crystal & space group & system & functional & remark & result & experiment \\
\hline
Cd2SSe & P-4m2 & P-4m2 order with 33% unlike pairs & PBEsol+D3(BJ) & doubtful: it includes the strain energy of another functional's geometry & energy relative to the I212121 order 0.880 meV/atom & - \\
NaAgS & I4/mmm & - & MACE-MPA-0 (machine-learned potential) & - & formation energy -0.63 eV per atom & - \\
Pb$_4$Zr$_2$Sb$_2$O$_{13}$ & Imm2 & - & r²SCAN & - & lattice constant a 7.545 Å; lattice constant b 7.583 Å; lattice constant c 10.69 Å; density 7.941 g/cm³; mean distance to the nearest neighbour 2.076 Å; shortest distance from O to its first shell of neighbours 1.970 Å & - \\
Cu$_2$ScGaO$_4$ & P-3m1 & - & PBE+U & - & hole mass (harmonic mean over directions) 2.598 m_e & - \\
SnZnO$_2$ & P-6m2 & - & HSE & - & calculated band gap 0.00 eV & - \\
GeBi2Se2Te2 & I-4m2 & - & DFT-LDA & - & lattice constant a 5.929 Å; lattice constant c 11.24 Å; density 7.597 g/cm³; mean distance to the nearest neighbour 2.853 Å & - \\
Tl$_3$SbS$_3$ & R3m & +2.25% shear deformation between [0001] and [1-100] & GGA-PBEsol & - & hole mass (harmonic mean over directions) 0.332 m_e; energy relative to the unstrained cell 0.350 meV/atom; shear stress 0.197 GPa & unstrained Tl3SbS3 (R3m): hole mass = 0.196 m_e (light holes, 10 K, from exciton line shapes in wavelength-modulated reflection) \\
CoPt$_2$Ni & I-4m2 & - & GGA-PBEsol & - & formation energy -0.06 eV per atom & - \\
ZnSnO$_3$ (zinc tin trioxide) & P2/c & -1% equibiaxial strain in (001) & GGA-PBE & - & lattice constant a 7.893 Å; lattice constant b 5.245 Å; lattice constant c 5.581 Å; density 6.672 g/cm³; mean distance to the nearest neighbour 2.021 Å; shortest distance from Zn to its first shell of neighbours 1.996 Å & - \\
SiWO$_5$ & I4mm & pressure: 6 GPa & GGA-PBE & - & change in volume -3.695 % & - \\
GeSi$_2$O$_6$ & C222 & - & r²SCAN & - & calculated band gap 5.42 eV & - \\
VTa$_2$NbO$_8$ & Imm2 & - & HSE & - & largest spin moment on one atom 1.856 μB & - \\
zincblende aluminium phosphide & - & - & PET-OMat-S (machine-learned potential) & - & volume 20.9 Å³ per atom & - \\
ScInGaAlO$_6$ & R3 & +3% equibiaxial strain in (0001) & GGA-PBEsol & - & volume 11.0 Å³ per atom & - \\
Sn$_2$PtS$_5$Se & Cm & +3% equibiaxial strain in (100) & r²SCAN+rVV10 & - & calculated smallest direct gap 1.248 eV & - \\
NbOBrI & - & 2D sheet, biaxial in-plane strain ε = +1.5% & GGA-PBEsol & - & mean electron effective mass 0.63 electron masses & - \\
InB$_7$N$_8$ & P-6m2 & - & vdW-DF2 & - & calculated band gap 0.00 eV & - \\
BaCaZr$_2$O$_6$ & I-42m & with the lattice vectors of BaSrZr$_2$O$_6$ & SCAN & - & mean electron effective mass 0.91 electron masses & - \\
CdBeSeTe & P3m1 & - & HSE & - & calculated smallest direct gap 2.087 eV & - \\
VNbSe4 & Pmma & - & HSE & - & net magnetic moment 0.33 μB per atom & - \\
SiGe & P-3m1 & - & GFN1-xTB (tight binding) & - & bulk modulus 78 GPa & - \\
AuMnC2O6 & R-3 & at 5 GPa & DFT-LDA & - & change in volume -4.483 % & - \\
Mn3Ir2Al3 & P-6m2 & - & GGA-PBE & - & net magnetic moment 1.23 μB per atom & - \\
RbInZr$_2$O$_6$ & I-42m & pressure: 6 GPa & revPBE & - & lowest optical phonon at the zone centre (negative if imaginary) -139.0 cm⁻¹ & - \\
MoPF & P-6m2 & - & rev-vdW-DF2 & - & formation energy -0.65 eV per atom & - \\
YVO$_3$ & Pm-3m & - & GGA-PBEsol & - & density of states within about 0.2 eV of the Fermi level 0.521 states/eV per atom; spin polarisation near the Fermi level 16.52 %; shear modulus (Hill average) 67.37 GPa; Young's modulus (Hill average) 183.4 GPa; elastic constant C11 372.6 GPa; elastic constant C12 144.7 GPa & - \\
Li$_2$AgF$_4$ & Cmmm & - & GGA-PBEsol & doubtful: it includes the strain energy of another functional's geometry & formation energy -2.10 eV per atom & - \\
TiSi$_5$C$_6$ & P3m1 & - & HSE & - & calculated band gap 1.76 eV & - \\
AgAl & P6$_3$/mmc & with the lattice vectors of CoAl & WC & - & density of states within about 0.2 eV of the Fermi level 0.259 states/eV per atom & - \\
LiIn3O2 & R-3m & - & DFT-LDA & - & volume 18.8 Å³ per atom & - \\
ZrMoO$_5$ & Pmn2$_1$ & - & GGA-PBE & - & hole mass (harmonic mean over directions) 3.468 m_e; highest zone-centre vibration of the computed cell 937.3 cm⁻¹ & - \\
Co$_3$Ni$_5$Si$_3$Ge & Pm & +3.38% shear deformation between [001] and [100] & GFN1-xTB (tight binding) & - & energy relative to the unstrained cell 0.904 meV/atom; shear stress 0.789 GPa & - \\